Simulation summary

Q: What does the study of doping limits (r2SCAN+rVV10, against HSE06's band edges) give for ZnAs (Pbca, no. 61)?
A: The n-type doping limit (E_CBM − EF) is 0.22 eV and the p-type doping limit above the VBM is -0.74 eV.

Q: What does HSEsol give for LuCaNaF6 (Imm2, no. 44)?
A: The calculated smallest direct band-gap energy Eg,dir is 9.04 eV, the calculated Eg (with SOC) is 8.94 eV, the ρ is 5.09 g/cm^3 and the energy relative to competing phases is 15 meV atom⁻¹.

Q: What does r2SCAN+rVV10 give for a neutral Ge vacancy in Sc2GeTe4 (C2/m) (Ge-rich)?
A: The E_f is 0.10 eV.

Q: What does r2SCAN give for a neutral O vacancy in orthorhombic CaVO3 (Pnma) (O-rich)?
A: The E_f is 4.31 eV.

Q: What does r2SCAN+rVV10 give for Y2Na2B2TeO10 (P2_1/c, no. 14)?
A: The atomic volume is 11.9 Å³ per atom.
In experiments on it, the volume is 12.00 Å³/atom (293 K, diffraction).

Q: What does HSE06 give for AgS2 (P2_1/c, no. 14)?
A: The calculated energy band gap is 2.11 eV.

Q: What does HSE06 give for RbZn4P3 (P4/mmm)?
A: The calculated energy band gap is 0.99 eV.

Q: What does r2SCAN give for hexagonal MgRbF3?
A: The atomic volume is 13.8 Å³ per atom.

Task: estimate the learned potential, on a structure that it relaxed and DFT didn't result for the Sn2Ir (111) surface (Fm-3m, no. 225).
Answer: E_ads of CO (MLIP energy and geometry, no DFT relaxation) -1.12 eV

Q: What does HSE06 give for AlMo2O6 (P42/mnm)?
A: The enthalpy of formation is -2.22 eV/atom.

Task: estimate the PBEsol result for Cr4OsGaC2 (P-6m2).
Answer: bulk elastic modulus 265 GPa

Q: What does r2SCAN give for the Al12Sc11PrN24 (010) surface (Pm, no. 6)?
A: The surface energy σ is 1.58 J/m².

Task: estimate the r2SCAN+rVV10 result for a Na_i center in CdMg4Te5 (P3m1, no. 156).
Answer: lattice volume expansion due to a single sodium interstitial 19.5 Å^3 and Δμ_tot of the cell upon incorporation of a single Na atom 0.00 μ_B

Task: estimate the r2SCAN+rVV10 result for hexagonal elpasolite CrNaCs2F6.
Answer: atomic volume 16.5 Å³ per atom
In experiments on CrNaCs2F6 (R-3m), the volume is 17.06 Å³/atom (diffraction).

Q: What does r2SCAN+rVV10, against HSE06's band edges give for a C_i center in BiSbTe3 (R3m, no. 160)?
A: The EC − ED is 0.40 eV and the depth ΔE of the deepest defect level from the closer of Ec and Ev is 0.24 eV.

Task: estimate the r2SCAN+rVV10 result for SnAg2BaS4 (I-42m, no. 121).
Answer: atomic volume 24.6 Å³ per atom
Experimentally, SnAg2BaS4 (I222) has a volume of 24.78 Å³/atom (diffraction).

Q: What does r2SCAN give for Ir4LuCa (F-43m, no. 216)?
A: The ρ is 15.54 g/cm^3, the energy relative to competing phases is 16 meV atom⁻¹, the cohesive energy Ec is 6.52 eV/atom and the electronic DOS g(EF) is 0.83 per eV per atom.

Q: What does r2SCAN+rVV10 give for the (201) surface of Zr3Si2 (P4/mbm)?
A: The surface energy σ is 2.18 J/m².

Q: What does r2SCAN give for GaMg16Ba2 (C2/m, no. 12)?
A: The bulk elastic modulus is 34 GPa.

Task: estimate the HSE06 with spin-orbit coupling where it matters, over all directions result for Nb16CdCa7O32 (Cm, no. 8) (carriers: electrons).
Answer: effective mass of electrons 3.38 m_e

Task: estimate the r2SCAN result for Fe3MnSi8 (P4/mmm, no. 123).
Answer: atomic volume 12.4 Å³ per atom

Task: estimate the r2SCAN+rVV10 result for alpha-NbO2.
Answer: bulk elastic modulus 243 GPa
As measured, it has a bulk modulus of 235 GPa.

Task: estimate the r2SCAN result for the TaHoCa2O6 (10-1) surface (P2_1/c, no. 14) (remark: with the H2O split).
Answer: adsorption energy for H2O bound to a cationic metal or metalloid centre -2.09 eV and adsorption energy difference (CO minus H2O) at a metal or metalloid cation site 1.71 eV

Task: estimate the HSE06 result for BaS2 (C2/c, no. 15).
Answer: calculated smallest direct band-gap energy Eg,dir 2.73 eV